orthorhombic La2Ti2O7 [Cmc2_1, #36], (001) in-plane biaxial strain of +3% | DFT (r2SCAN) | V/N 13.1 A^3/atom [experimental value: unstrained La2Ti2O7 (P21): volume 12.65 Å³/atom (diffraction)]
hexagonal ZnO [P6_3/mmc, #194] | MACE-MPA-0+D3(BJ) (machine-learned potential) | ΔE relative to the WZ phase 280.2 meV/atom
tetragonal BaSrTi2O6 [I4mm, #107] | HSE03 | calculated band-gap energy 2.99 eV [experimental value: Ba0.5Sr0.5TiO3 (alloy, Pm-3m): optical gap 3.05 eV (film, spin-coated at 5500 rpm on Si, annealed at 850 C, Tauc plot from reflectance)]
cubic YPtBi [F-43m, #216] | DFT (r2SCAN) | longitudinal sound velocity vl (polycrystalline) 3.807 km s⁻¹ | isotropic aggregate VS 2.051 km s⁻¹ | elastic Debye temperature θD 232.9 K [experimental value: Debye temperature 222 K (single crystal, calorimetric, relaxation calorimetry)]
alpha-SnO [P4/nmm, #129], (001) in-plane biaxial strain of -0.8% | PBE+D3(BJ) | ε⊥ (normal to the (001) plane) 0.547 %
rhombohedral Fe2Co4AgSi [R-3m, #166] | PET-OMat-S (machine-learned potential) (remark: without LO-TO splitting) | highest Γ-point phonon frequency 369 cm-1
rhombohedral InScO3 [R32, #155] | DFT (PBEsol) | lowest optical phonon frequency at Γ (imaginary shown as negative) 156.1 cm-1
smithsonite (ZnCO3), (10-10) plane strained biaxially by +3%, remaining dimensions unchanged | PET-OMat-S (machine-learned potential) | E_strained − E_unstrained 12.54 meV/atom | mean in-plane stress σ∥ (positive = tensile) 6.098 GPa
trigonal As2Te2ClI [P3m1, #156] | hybrid DFT (HSE06) | calculated band-gap energy 1.13 eV
tetragonal ZnSnO2 [P4mm, #99] | PBE0@PBE | calculated band-gap energy 2.98 eV
tetragonal NbP [I4_1md, #109] | DFT (PBEsol) | incompressibility 203 GPa [experimental value: bulk modulus 207 GPa (synchrotron XRD in a diamond anvil cell)]
Sn2GeMgO4, sheet, +0.8% uniaxial strain along a shortest lattice vector | HSE06@PBE (remark: doubtful) | conduction band minimum below the vacuum level 1.97 eV
1T-SnSe2 [P-3m1], -2.25% uniaxial strain along [1-100], other dimensions held | GLLB-SC | calculated band-gap energy 0.71 eV [experimental value: unstrained SnSe2 (P-3m1): band gap 1.0 eV]
rhombohedral Li2TaNbO6 [R3, #146], under uniaxial strain of -4.5% in the [11-20] direction | MACE-MPA-0 (machine-learned potential) | E_strained − E_unstrained 12.72 meV/atom | axial stress under uniaxial loading (tensile positive) -8.293 GPa
VAsBr, free-standing 2D crystal | DFT (PBE) (remark: doubtful) | WF 4.05 eV
orthorhombic CdB2CSn [Ima2, #46], 9 GPa | DFT (PBEsol) | average DOS within approximately ±0.2 eV of the Fermi level 0.321 states/eV per atom